Simulation summary

| formula | space group | system | method | remark | result | measured |
|---|---|---|---|---|---|---|
| D019 ZrNi3 | P63/mmc | Al substituting for Ni, 1 in 18 | r²SCAN | - | density of states within about 0.4 eV of the Fermi level 0.462 states/eV per atom | - |
| NiGa2Se4 | I-42m | (101) surface, 9.8 Å film | PBE | - | ionization potential 5.43 eV | - |
| NiClBr | R3m | sheet, 1 layer | PET-OMat-S+D3(BJ) (machine-learned potential) | - | cleavage energy 0.28 J/m2 | - |
| ordered Sc0.5Al0.5N | - | thin (11-20)-oriented layer, about 9 Å thick ({110} on the underlying cubic axes), with B for the outermost Al | PBE | - | mean distance to the nearest neighbour 1.895 Å; height between the outermost atoms 7.706 Å; distance from a replaced site to the nearest atom of the rest of the film 1.556 Å | - |
| half-Heusler NiMnSb | - | - | PBEsol | - | density of states within about 0.2 eV of the Fermi level 0.242 states/eV per atom; mean Fermi velocity 8.143 10⁵ m/s; spin polarisation near the Fermi level 93.49 %; largest spin moment on one atom 3.614 μB | ordered moment = 3.85 μB (for Mn, XMCD sum rules) |
| ordered Ga0.5Al0.5Sb0.5As0.5 | R3m, rhombohedral | point defect Si_{Sb}, 1 in 7 | PBEsol+D3(BJ) | doubtful: it includes the strain energy of another functional's geometry | substitution energy 0.63 eV | - |
| Y3LuNi4Sb4 | P-43m, cubic | - | PBEsol | - | transverse speed of sound in a polycrystal 2.837 km/s; elastic Debye temperature 343.3 K | - |
| Mg5Au | R32, rhombohedral | - | PBEsol | - | lattice constant a 5.290 Å; lattice constant c 14.69 Å | - |
| AgAlS2 | P3m1, trigonal | - | HSE06@PBE | - | calculated band gap 2.86 eV | AgAlS2 (I-42d): band gap = 3.13 eV (single crystal, room-temperature gap) |
| Ti2NbCN2 | P-3m1 | (10-10) surface, 10.6 Å film | PBEsol | - | density of states within about 0.2 eV of the Fermi level 0.428 states/eV per atom | - |
| Pb4SnSe3Te2 | R3m, rhombohedral | - | HSEsol | - | calculated smallest direct gap 0.784 eV | - |
| CeLaTe6 | Amm2 | sheet, 2 layers | r²SCAN | - | largest spin moment on one atom 0.843 μB | - |
| NaAgCl2 | P4/mmm, tetragonal | point defect Se_{Cl} (next to 4 Ag and 2 Na), 1 in 16 | PET-OMat-S (machine-learned potential) | - | substitution energy 1.75 eV | - |
| ordered Cd0.75Hg0.25S0.25Te0.5Se0.25 | Cm, monoclinic | neutral point defect V_{Hg}, 32-atom cell, from the pure elements | PBEsol | - | formation energy 1.96 eV | - |
| MnNi2Ge2 | Cmcm, orthorhombic | - | PBE | - | density of states within about 0.2 eV of the Fermi level 0.434 states/eV per atom; spin polarisation near the Fermi level 8.75 %; largest spin moment on one atom 3.369 μB | - |
| TiSn3O8 | P3m1 | - | PBE+U | - | volume 29.3 Å³/atom | - |
| InP | - | (1 1 0) surface, 16.6 Å film | PBE | - | ionization potential 5.17 eV | ionisation energy = 5.69 eV ((110) face, photothreshold) |
| Fe3Ni | Cmmm | (010) surface, 7.8 Å film | optB86b-vdW | - | density of states within about 0.2 eV of the Fermi level 1.006 states/eV per atom; spin polarisation near the Fermi level -35.74 %; largest spin moment on one atom 2.733 μB | - |
| SnSi2 | C2/m, monoclinic | (1 0 0) surface, 6.2 Å film, hydrogen-capped | revPBE | - | ionization potential 4.77 eV | - |
| In2ClI | C2/m | - | PBEsol0 | - | calculated band gap 1.92 eV | - |
| Ca2TiSnO6 | R3, rhombohedral | - | r²SCAN+rVV10 | - | formation energy -3.02 eV/atom | - |
| InN | - | thin (110)-oriented layer, about 11 Å thick, with Al for the outermost In | PBE0@PBE | - | ionization potential 6.46 eV | - |
| ordered Sb2Se1.5Te1.5 | P1, triclinic | neutral point defect Te_{Sb} (site 3 of 4), 30-atom cell, from the pure elements | PBE+D3(BJ) | doubtful: it includes the strain energy of another functional's geometry | formation energy 0.98 eV | - |
| BaSr3Zr2Sn2O12 | I4mm | - | r²SCAN | doubtful | hole mass (harmonic mean over directions) 1.419 m_e | - |
| RbO3Br | R3m, rhombohedral | (11-20) surface, 6.1 Å film | PBE0@PBE | - | calculated band gap 6.85 eV | - |
| Ca4BiSbO | I4mm, tetragonal | - | HSE06 | - | calculated band gap 1.51 eV | - |
| rutile-type CaBr2 | - | (0 0 1) surface, 8.8 Å film | PBEsol+D3 | - | ionization potential 6.61 eV | - |
| InAlSb2 | P3m1 | (11-20) surface, 6.8 Å film | LDA | - | electron affinity 4.61 eV | - |
| ordered In2Te1.5S1.5 | P1, triclinic | - | r²SCANh | - | calculated band gap 1.86 eV | - |
| ScGaS3 | P3m1, trigonal | - | PET-OMat-S+D3(BJ) (machine-learned potential) | - | volume 20.9 Å³/atom | - |
| CsRbSnI6 | F-43m, cubic | - | PBEsol | - | lattice constant a 11.51 Å; density 4.784 g/cm³; mean distance to the nearest neighbour 3.136 Å; mean distance from I to its nearest neighbour 2.869 Å | - |
| Cs2SnGeBr6 | P4/mmm | - | PBE+D3 | - | volume 37.3 Å³/atom | - |